According to r2SCAN meta-GGA, rhombohedral MgSr5 (space group R32) has a volume of 49.8 Å³ per atom.

At the DFT (PBEsol) level, trigonal PbBaBO3Br (space group P3) (+2.4% biaxial strain in the (0001) plane) shows a volume of 22.9 Å³ per atom.

At the r2SCAN+SOC level, monoclinic Na2CsSbSeS3 (space group Cm) shows a volume of 30.9 Å³ per atom.

At the GAM level, hexagonal Al2Ag3La (space group P6/mmm) shows a volume of 21.0 Å³ per atom. In experiments on it, the volume is 20.21 Å³/atom (diffraction).

At the r2SCAN meta-GGA level, Hf2N (space group P-3m1) shows a volume of 15.5 Å³ per atom.

According to GFN1-xTB (tight binding), Si3Ge2Sn (space group P3m1) has a volume of 24.1 Å³ per atom.

According to DFT (PBEsol), W4Mo (space group C2/m) has a volume of 15.6 Å³ per atom.

At the HSEsol level, monoclinic SnZnCu2SeTe3 (space group Cm) (+2% biaxial strain in the (001) plane) shows a volume of 26.9 Å³ per atom.

According to Stillinger-Weber (force field), orthorhombic HgCdSeTe (space group Pmm2) has a volume of 30.8 Å³ per atom.

According to DFT (PBEsol), cubic ZrBa6O8 (space group Fm-3m) has a volume of 20.3 Å³ per atom.

According to r2SCAN meta-GGA, cubic SiPt (space group Pm-3m) has a volume of 14.2 Å³ per atom. Experimentally, SiPt (Pnma) has a volume of 14.95 Å³/atom (diffraction).

According to r2SCAN+SOC, monoclinic Pd3Pt6ScY2 (space group C2/m) has a volume of 16.7 Å³ per atom.

At the rMS-RPBEl level, monoclinic AlB5P5As (space group Pm) (-1% uniaxial strain along [010]) shows a volume of 13.4 Å³ per atom.

At the DFT-LDA level, Na2BaP2 (space group I4/mmm) shows a volume of 23.5 Å³ per atom.

According to rSCAN, AgRhPdZn (space group F-43m) has a volume of 14.8 Å³ per atom.

At the r2SCAN meta-GGA level, B2 CuPd shows a volume of 13.3 Å³ per atom. Measurements on CuPd (Pm-3m) find a volume of 13.34 Å³/atom (diffraction).

At the DFT (PBEsol) level, LuScAu2O6 (space group P2/m) shows a volume of 13.3 Å³ per atom.

At the optB88-vdW level, LiMgTlF4 (space group I4mm) shows a volume of 15.8 Å³ per atom.

According to DFT (PBEsol), Rb2CdZnBi2 (space group P-6m2) has a volume of 37.3 Å³ per atom.

At the TM level, rhombohedral Al3AgTi2 (space group R-3m) shows a volume of 16.0 Å³ per atom.

According to optB86b-vdW, Y2NiCuC (space group P4/mmm) has a volume of 17.5 Å³ per atom.

According to GAM, SrGeO3 (space group Pm-3m) has a volume of 11.7 Å³ per atom. In the lab, SrGeO3 (C2/c) shows a volume of 15.91 Å³/atom (293 K, diffraction).

At the PET-MAD-S 1.6 (machine-learned potential) level, tetragonal V4ScZr3Ge4 (space group I4mm) shows a volume of 17.0 Å³ per atom.

At the HSE06 hybrid DFT level, SrFe2SiP (space group I4mm) shows a volume of 16.3 Å³ per atom.

According to HSE06 hybrid DFT, tetragonal Zr2BaNaO6 (space group P4/mmm) has a volume of 14.5 Å³ per atom.

At the r2SCAN+rVV10 level, triclinic WSc5YO12 (space group P1) shows a volume of 11.6 Å³ per atom.

At the r2SCAN meta-GGA level, ZrTiO4 (space group C2) shows a volume of 12.9 Å³ per atom.

According to optB86b-vdW, trigonal Ir6CoFe2 (space group P-31m) has a volume of 13.4 Å³ per atom.

According to r2SCAN0, Hg5ZnS5Te (space group Cm) has a volume of 27.0 Å³ per atom.

At the PET-OMAD-S (machine-learned potential) level, ScTi7 (space group P-6m2) shows a volume of 17.4 Å³ per atom.

According to rVV10, trigonal mercury oxide (space group P3221) (+3% biaxial strain in the (11-20) plane) has a volume of 17.7 Å³ per atom. In the lab, unstrained HgO (Imm2) shows a volume of 16.13 Å³/atom (diffraction).

According to SevenNet-0+D3(BJ) (machine-learned potential), cubic lanthanum orthoniobate (space group F-43m) has a volume of 36.7 Å³ per atom. In the lab, LaNbO4 (C2/c) shows a volume of 13.95 Å³/atom (diffraction).